B3Ru7 (space group P6_3mc); r2SCAN meta-GGA; lattice constant a: 7.459 Å; lattice constant c: 4.705 Å [observed: a = 7.463, c = 4.714 Å (hexagonal B3Ru7, ceramic, 300 K, powder XRD)]
(010)-oriented ordered Mg0.5Cd0.5S surface (space group Pmc2_1), t_film = 7.0 Å; DFT-LDA; VBM depth below vacuum: 6.56 eV
(10-10)-oriented KRhSe2 surface (space group P-3m1), t_film = 9.9 Å; HISS+SOC (remark: doubtful: it includes the strain energy of another functional's geometry); surface energy σ: 0.54 J/m^2
delta-Al3Pd2, silver substituting for palladium (AgPd), 8.33% Ag substitution; DFT-LDA; density of states within about 0.4 eV of the Fermi energy: 0.236 states/eV per atom
N6Nb5Zr (space group R32); r2SCAN meta-GGA; lattice constant a: 5.197 Å; lattice constant c: 16.71 Å
Mn5Si3-type Si3Zr5 (space group P6_3/mcm), manganese substituting for silicon (MnSi), 1/12 substitution; HSE12s; density of states within about 0.4 eV of the Fermi energy: 0.418 states/eV per atom; spin polarisation near the Fermi level: -4.12 %; total spin magnetic moment of the cell: 4.59 μ_B; maximum spin magnetic moment on a single atom: 4.494 μ_B
(101)-oriented AgScTe2 surface (space group P-42_1m), t_film = 15.1 Å; BEEF-vdW; VBM depth below vacuum: 5.27 eV
Co3NiS4Se4 (space group C2/m); r2SCAN meta-GGA (remark: doubtful: it includes the strain energy of another functional's geometry); ΔH_f: -0.34 eV atom⁻¹
(100)-oriented AgCuGe2La surface (space group I-4m2), t_film = 6.4 Å; r2SCAN+D3(BJ)-ATM+SOC (remark: doubtful: it includes the strain energy of another functional's geometry); surface energy σ: 1.48 J/m^2
(100)-oriented ordered Ba0.5Sr0.5WO4 surface (space group I-4m2), t_film = 11.8 Å; HSE06 hybrid DFT; VBM depth below vacuum: 8.29 eV
Ba2Mg4Sn3Bi (space group P-4m2), neutral Bi-on-Ba antisite, 30-atom cell, from the pure elements; BEEF-vdW (remark: doubtful: it includes the strain energy of another functional's geometry); energy of formation: 2.83 eV
(11-20)-oriented BaGa surface (space group P6_3/mmc), t_film = 16.8 Å; DFT (PBEsol); work function: 2.72 eV
La6NbO12 (space group R-3), selenium substituting for oxygen (SeO) (next to 4 La), 8.33% Se substitution; r2SCAN meta-GGA; density of states within about 0.4 eV of the Fermi energy: 0.206 states/eV per atom
S6Se2Ta3W (space group Imm2), neutral selenium antisite on the sulfur site (SeS) (next to 2 Ta and 1 W), 24-atom supercell, referenced to the pure elements; DFT-LDA (remark: doubtful: it includes the strain energy of another functional's geometry); energy of formation: 0.67 eV
CaGeO4Pb (space group Fdd2); DFT-LDA; ΔH_f: -2.21 eV atom⁻¹
BaLa2MgSr8 (space group Imm2); SevenNet-l3i5 (machine-learned potential); mean atomic volume: 48.5 A^3/atom